Computed values

compound & symmetry & method & result & experimental value \\
\hline
orthorhombic Rb$_3$CrO(CO$_3$)$_2$ & Cmmm & PBE+U & ΔE$_f$ -1.97 eV per atom & - \\
tetragonal FeIn$_2$F$_4$ & I4/mmm & r2SCAN+U & mass per unit volume 4.99 g/cm^3; energy above the convex hull of competing phases 120 meV/atom & - \\
ClFeMoO$_4$ & P4/nmm & r2SCAN+rVV10 & maximum on-site magnetic moment 3.80 μB; magnetic polarization J 0.00 T; ferromagnetic stabilization energy relative to the lowest competing magnetic order -46 meV per magnetic atom & - \\
trigonal scandium(III) fluoride & P$\bar{3}$m1 & hybrid DFT (HSE06) & calculated smallest direct band-gap energy E$_g$,dir 8.23 eV & - \\
tetragonal LaFe$_2$Ga$_2$ & I4/mmm & DFT-PBE & mean atomic volume 18.2 Å3/atom & - \\
LiSn & P2/m & DFT-PBE & magnetic moment 0.00 Bohr magnetons per atom & - \\
orthorhombic IrTeBr & Pmmn & r2SCAN+D4 & magnetic moment 0.00 Bohr magnetons per atom & - \\
cinnabar-type mercury(II) telluride & - & hybrid DFT (HSE06) & calculated smallest direct band-gap energy E$_g$,dir 1.27 eV & HgTe (F-43m): band gap 0 eV (a semimetal, at an unstated temperature) \\